DFT results

(20-21) Ga4Pt6Ca surface (P-6m2, no. 187) by DFT (r2SCAN) -> surface energy per unit area 1.28 J/m^2
(123) HgLiPS4 surface (I-4, no. 82) by DFT (r2SCAN) -> surface energy per unit area 0.27 J/m^2
Sn8CoPr4 (Pmm2, no. 25) by DFT (r2SCAN) -> volume 27.2 Å³/atom
Nb2FeB2 (P4/mbm), (310) surface by DFT (r2SCAN) -> surface energy per unit area 3.23 J/m^2
NaGaSi2O6 (C2/c) by hybrid DFT (HSE06) -> bulk modulus calculated with the HSE06 hybrid functional 125.4 GPa, HSE06 shear modulus G 71 GPa, E (HSE06) 180 GPa; vs measured: bulk modulus = 122 GPa (clinopyroxene, 300 K)
Ba2HgTeO6 (C2/m) by DFT (r2SCAN) -> volume 15.3 Å³/atom
Fe5SiB2 (I4/mcm), (114) surface by DFT (r2SCAN) -> surface energy per unit area 2.48 J/m^2
Ti2Pd3 (Cmcm), (001) surface by DFT (r2SCAN) -> work function Φ 4.32 eV
(101) GaPd2CeSi surface (P4/nmm, no. 129) by DFT (r2SCAN) -> work function Φ 2.87 eV
MnPSe3 (R-3) by r2SCAN+rVV10 -> highest magnetic moment on any atom 4.38 μ_B, magnetization 0.00 T, E(lowest non-FM order) − E(FM) -45 meV per magnetic atom; vs measured: ordered moment = 4.74 μB (for Mn, 4.2 K, neutron powder diffraction)
Al2GeTe (I-42d) by r2SCAN+rVV10 -> calculated density 3.98 g/cm^3, energy relative to competing phases -1 meV per atom, crystal binding energy relative to isolated atoms 3.76 eV per atom
AlHf2Si2 (P4/mbm, no. 127) by DFT (r2SCAN) -> volume 16.6 Å³/atom
ScV2O6 (Cm) by the RPA on the spins' coupling (on r2SCAN+U's orbitals) (remark: too small to rank the orders) -> RPA energy difference ΔE = E(AFM) − E(FM) 0.0 meV per magnetic atom
RuCo3Sr6O12 (R32, no. 155) by r2SCAN+U -> net magnetization 0.00 Bohr magnetons per atom
Hf2Si (dihafnium silicide) (I4/mcm, no. 140) by the RPA on formation and cohesion (on r2SCAN's orbitals) -> E_coh (RPA) 6.42 eV per atom, ΔE_f^RPA -0.705 eV per atom; vs measured: formation enthalpy = -190 kJ/mol (298 K)
ScY5N6 (C2/m, no. 12) by r2SCAN+rVV10 -> incompressibility 178 GPa